DFT results

Na2H6SnSe6, sheet
functional: PBE+D3(BJ)
electron affinity (EA): 3.27 eV

InCrCN (P4/mmm)
functional: rSCAN
net magnetic moment μ: 0.62 Bohr magnetons per atom

Ge2SnTiO6 (P4/mmm)
functional: DFT-HSE06
theoretical bandgap energy: 2.71 eV

GeSi9C2 (Pm), uniaxially strained by +2% along [100]
functional: PBE+D3
DOS within ~0.4 eV of EF: 0.099 states/eV per atom

CuPt7 (Fm-3m)
functional: DFT-PBEsol
remark: doubtful
DOS within ~0.2 eV of EF: 1.172 states/eV per atom

PbCaFeNbO6 (F-43m)
functional: DFT-PBE
remark: doubtful
net magnetic moment μ: 0.26 Bohr magnetons per atom

Sc2InGaO6 (Cm), uniaxially strained by -1.5% along [010]
functional: DFT-PBE
me*: 0.46 m0

Sb2O5 (P21/c)
functional: DFT-r2SCAN
volume: 11.4 A^3/atom
measured: Sb2O5 (C2/c): volume = 11.37 Å³/atom (diffraction)

rock-salt calcium monoselenide
functional: MACE-MPA-0 (machine-learned potential)
remark: without LO-TO splitting
highest phonon wavenumber at q = 0 (without LO–TO splitting): 157 1/cm
measured: highest zone-centre phonon = 168 cm⁻¹ (single crystal, infrared reflection)

InAlN2 (P3m1), biaxially strained by +2% in the (10-10) plane
functional: PBE+D3
volume: 13.3 A^3/atom

Au2Cu2InBi (I4mm)
functional: MACE-MPA-0 (machine-learned potential)
softest optical mode frequency at q = 0 (negative if unstable): 15.07 1/cm

AuInTe2 (P3m1)
functional: PET-OMat-S (machine-learned potential)
softest optical mode frequency at q = 0 (negative if unstable): 21.72 1/cm

Na4BaCS (P-6m2)
functional: DFT-r2SCAN
theoretical bandgap energy: 0.00 eV

BiSbTe3, two-dimensional structure
functional: DFT (LDA)
ionization potential (IP): 5.29 eV

Mg4SSeTe2 (Amm2)
functional: DFT-PBEsol
ΔHf: -1.03 eV/atom

La2ScAlO6 (C2/m), biaxially strained by -1.5% in the (100) plane
functional: DFT-PBEsol
volume: 11.7 A^3/atom

Al6P5As (C222)
functional: DFT-PBEsol
volume: 20.8 A^3/atom

AlBN2 (P-6m2)
functional: PET-OMAD-S (machine-learned potential)
remark: doubtful: it includes the strain energy of another functional's geometry
ΔHf: -0.45 eV/atom

Cu3Au5 (I4/mmm)
functional: DFT-PBE
DOS within ~0.2 eV of EF: 0.285 states/eV per atom

ZnTiNiO4 (Imma)
functional: PET-OMat-S (machine-learned potential)
softest optical mode frequency at q = 0 (negative if unstable): -64.06 1/cm

LaLiO2 (P3m1)
functional: DFT-PBE
ΔHf: -2.72 eV/atom

VCo6PO12 (P1)
functional: DFT-r2SCAN
max. atomic spin moment ms: 2.330 μ_B

GeSi2O6 (C2), +1.6% biaxial strain in the (100) plane, other dimensions held
functional: rigid-ion Morse (force field)
strain-induced change in total energy: 1.491 meV/atom
average in-plane stress (tensile positive): 1.040 GPa

SnSiTe (P4/nmm), biaxially strained by +0.8% in the (001) plane
functional: rVV10
volume: 26.8 A^3/atom

γ-germanium monotelluride
functional: rev-vdW-DF2
energy relative to the rock-salt phase: -2.25 meV/atom

ScSbSe3 (Immm), at a pressure of 4 GPa
functional: DFT-PBE
volume: 23.4 A^3/atom

Ga2AlAsSb2 (Imm2), under biaxial strain of -3% in the (001) plane, other dimensions fixed
functional: PBE0@PBE
theoretical smallest valence-to-conduction band gap at the same k-point: 1.725 eV

Bi2TeSe (P3m1)
functional: GFN1-xTB (tight binding)
K0: 73 GPa

InSbSeTe2 (Imm2), under biaxial strain of +2.4% in the (001) plane, other dimensions fixed
functional: LAK
theoretical bandgap energy: 0.00 eV

Pd3Fe (C2/m)
functional: EAM (force field)
softest optical mode frequency at q = 0 (negative if unstable): 96.14 1/cm

Nb6CP5 (P2/m)
functional: SevenNet-l3i5 (machine-learned potential)
ΔHf: -0.77 eV/atom

Mg2SbCl (R3m)
functional: DFT-PBEsol
remark: without LO-TO splitting
highest phonon wavenumber at q = 0 (without LO–TO splitting): 278 1/cm